Computed values

Crystal  Space group  Case  Functional  Remark  Result  experiment
Cs2PbSbH  P21/m  (010) surface, 13.9 Å film  LDA  doubtful: it includes the strain energy of another functional's geometry  surface energy 0.4 J/m2  -
Hf3Zr2S8Te2  -  sheet  r2SCAN  -  electron affinity 5.0 eV  -
Ba1 Bi2 Ca1 Zn1  Cmc2$_1$, No. 36  -  HSE06  -  volume 33 Å³/atom  -
Al1 Cr4 W1  F$\bar{4}$3m, No. 216  -  LDA  -  density of states within about 0.4 eV of the Fermi level 0.698 states/eV per atom  -
Al1 Mo3 Nb3 Pt1  R3, No. 146  -  HSE06  -  density of states within about 0.4 eV of the Fermi level 0.844 states/eV per atom  -
La5 Pt1 Zn4(110) surface  P4/mmm, No. 123  5.2 Å slab  r²SCAN+SOC  doubtful: it includes the strain energy of another functional's geometry  surface energy 0.9 J/m2  -
Hf1 Mo1 Se8 Sn2  -  Ga-for-Sn substitution (GaSn) in a sheet, 1/6 substitution  r2SCAN  doubtful: the cells may differ in a second way, such as a distortion that only some of them made, so their differences needn't come from the stated change  substitution energy -0.1 eV  -
Hg2 Se1 Te1(110) surface  I$\bar{4}$2d, No. 122  6.7 Å slab  r2SCAN  -  electron affinity 4.3 eV  -
Co1 Cu4  R$\bar{3}$m, No. 166  -  PET-OMat-S (machine-learned potential)  -  bulk modulus 151 GPa  -
F1 P1 Ru1 Sr1(100) surface  P4/nmm, No. 129  14.0 Å slab  HSE06  -  density of states within about 0.2 eV of the Fermi level 0.138 states/eV per atom  -
Cd2YAg  Imm2  -  SevenNet-0 (machine-learned potential)  -  bulk modulus 62 GPa  -
Mn3Co2Te6  R-3  -  TM  doubtful  calculated band gap 0.0 eV  -
Mg1 Ni4 Sc5(110) surface  P4/mmm, No. 123  8.9 Å slab  r2SCAN  -  density of states within about 0.2 eV of the Fermi level 0.704 states/eV per atom  -
Mg3La3PdAu2  P31m  -  rMGGAC  -  density of states within about 0.4 eV of the Fermi level 0.851 states/eV per atom  -
Si2Se  -  sheet  SCAN  -  ionization energy 5.0 eV  -
Ge1 Ir1  Pnma, No. 62  -  r²SCAN-L  doubtful: it includes the strain energy of another functional's geometry  formation energy -0.3 eV/atom  formation enthalpy = -66.2 kJ/mol (by direct synthesis calorimetry)
Ca1 Pd4 Sn2(101) surface  I4/mcm, No. 140  11.6 Å slab  r2SCAN  -  mean distance to the nearest neighbour 2.693 Å; distance between the film's outermost nuclei 10.99 Å; shortest distance between two atoms 2.620 Å  -
As1 Ga5 In1 Sb5  P2, No. 3  neutral Ga monovacancy (VGa) (site 2 of 3), supercell size: 24 atoms, reference: pure elements  PBEsol  doubtful: the k-mesh, or the interpolation on it, may be too coarse  formation energy 1.8 eV  -
Al1 Au2 Ca1 Ga1(100) surface  P4/nmm, No. 129  4.3 Å slab  optPBE-vdW  doubtful: it includes the strain energy of another functional's geometry  surface energy 0.9 J/m2  -
Co5 Ga1  C2/m, No. 12  -  LDA  -  density of states within about 0.4 eV of the Fermi level 1.293 states/eV per atom; spin polarisation near the Fermi level -50.83 %; largest spin moment on one atom 1.458 μB  -
S1 Se2 Te1 Zn4  Pm, No. 6  -  SevenNet-l3i5 (machine-learned potential)  -  transverse speed of sound in a polycrystal 2.017 km/s; elastic Debye temperature 233.0 K  -
Ga1 In6 Sb7  P1, No. 1  neutral Sb-on-In antisite defect (SbIn) (site 5 of 6), 28-site supercell  PBEsol  -  mean outward shift of the defect site's first shell of neighbours 0.115 Å; largest shift of a host atom 0.148 Å  -
Ga2 Ge1 Mg1 N4  Pmm2, No. 25  -  HSE06  -  median energy of the optical transitions 9.178 eV  -
Y2Ni3  Cmce  -  PET-OMat-S (machine-learned potential)  -  bulk modulus 98 GPa  -